Q: What does RPBE give for a (11-20)-oriented ordered Ga0.5Al0.5Sb surface (R3m) (8.8 Å thick film)?
A: The ionisation energy is 4.63 eV.

Q: What does HSE06@PBE give for the (11-20) surface of InAlN2 (P3m1) (8.3 Å film)?
A: The ionisation energy is 6.08 eV.

Task: estimate the HSE06 result for a nanosheet of CrAsS4 (remark: not the ground state).
Answer: ionisation energy 6.81 eV

Q: What does PBEsol give for a (11-20)-oriented ordered LiCl0.75Br0.25 surface (R-3m) (9.3 Å thick film)?
A: The ionisation energy is 6.02 eV.

Task: estimate the PBE result for a (1 0 0)-oriented SnHfSr2O6 surface (I4/m) (8.5 Å thick film).
Answer: ionisation energy 6.05 eV

Q: What does HSE06@PBE give for the (100) surface of rutile GeO2 (P42/mnm) (13.3 Å film)?
A: The ionisation energy is 9.74 eV.

Task: estimate the PBEsol result for a (0 0 1)-oriented pyrite-type OsS2 surface (Pa-3) (11.2 Å thick film).
Answer: ionisation energy 4.98 eV

Q: What does LDA give for a sheet of Ge2TeSe?
A: The ionisation energy is 4.30 eV.

Q: What does HSE06 give for a (1 0 0)-oriented VAlO4 surface (I-4m2) (7.4 Å thick film)?
A: The ionisation energy is 9.13 eV.

Task: estimate the PBE+D3 result for a (11-20)-oriented ordered Sn0.25Ge0.75 surface (R3m) (H-passivated thin film, t = 8.3 Å).
Answer: ionisation energy 4.54 eV

Q: What does LDA give for a (0 0 1)-oriented ZrOS surface (P2_13) (8.5 Å thick film)?
A: The ionisation energy is 5.15 eV.

Q: What does PW91 give for a (1 0 0)-oriented AlSc5N6 surface (C2/m) (20.1 Å thick film)?
A: The ionisation energy is 3.40 eV.

Q: What does rSCAN give for a thin film exposing the (001) face of CaO (~14 Å thick, outermost Ca replaced by Mg)?
A: The ionisation energy is 5.83 eV.

Task: estimate the PBEsol result for a (1 1 0)-oriented ordered Mg0.5CdZn0.5SO surface (Amm2) (8.7 Å thick film).
Answer: ionisation energy 5.59 eV

Q: What does PBE give for the (11-20) surface of CsBrF6 (R-3) (11.9 Å film)?
A: The ionisation energy is 8.21 eV.

Q: What does PBE+D3(BJ) give for a (1 0 0)-oriented LuLaO3 surface (Pnma) (12.0 Å thick film)?
A: The ionisation energy is 5.23 eV.

Q: What does HSE06@PBE give for a (0001)-oriented rhombohedral YOF surface (12.5 Å thick film)?
A: The ionisation energy is 7.61 eV.

Task: estimate the PBE result for a (0 1 0)-oriented AlGaInN3 surface (Cm) (14.7 Å thick film).
Answer: ionisation energy 5.22 eV

Q: What does PBE+D3(BJ) give for a (1 1 1)-oriented cubic Ag2O surface (Pn-3m) (8.1 Å thick film)?
A: The ionisation energy is 5.05 eV.

Q: What does HSE06@PBE give for a (0 1 0)-oriented SnSrS3 surface (Pnma) (7.7 Å thick film)?
A: The ionisation energy is 6.09 eV.

Q: What does PBE give for a (1 1 0)-oriented 3C-SiC surface (F-43m) (H-passivated thin film, t = 9.3 Å)?
A: The ionisation energy is 5.10 eV.

Task: estimate the PBEsol result for the (0001) surface of Mg2Pt3O8 (R-3m) (14.5 Å film).
Answer: ionisation energy 6.70 eV

Task: estimate the HSE06@PBE result for a (0 1 0)-oriented ordered Hf0.5Zr0.5O2 surface (P2_1/m) (5.4 Å thick film).
Answer: ionisation energy 6.33 eV

Q: What does PBE give for a (10-10)-oriented NbGaC2 surface (P6_3mc) (5.9 Å thick film)?
A: The ionisation energy is 3.57 eV.

Task: estimate the r²SCAN result for a (11-20)-oriented ordered MgS0.25Se0.75 surface (P-6m2) (11.1 Å thick film).
Answer: ionisation energy 5.59 eV

Q: What does LDA give for a sheet of BAs (Fmm2) (3 layers)?
A: The ionisation energy is 4.85 eV.

Q: What does RPBE give for a thin film exposing the (110) face of InAs (~13 Å thick, outermost As replaced by Sb)?
A: The ionisation energy is 4.45 eV.

Task: estimate the PBE+D3 result for a sheet of rhombohedral Sb2Se3 (R-3m) (2 layers).
Answer: ionisation energy 5.29 eV
Experiment gives Sb2Se3 (orthorhombic, Pbnm setting, Pnma) an ionisation energy of 5.13 eV ((100) face, XPS valence band edge and secondary electron cut-off).

Task: estimate the HSE06@PBE result for a sheet of InS (P63/mmc) (3 layers).
Answer: ionisation energy 6.45 eV

Task: estimate the PBEsol result for the (010) surface of AgAlSSe (Cc) (4.1 Å film).
Answer: ionisation energy 6.13 eV

Task: estimate the HSE06@PBE result for a (1 1 0)-oriented Lu2Si2O7 surface (C2/m) (15.8 Å thick film).
Answer: ionisation energy 8.04 eV

Task: estimate the rev-vdW-DF2 result for a sheet of WMoTe4 (C2/m) (2 layers).
Answer: ionisation energy 4.97 eV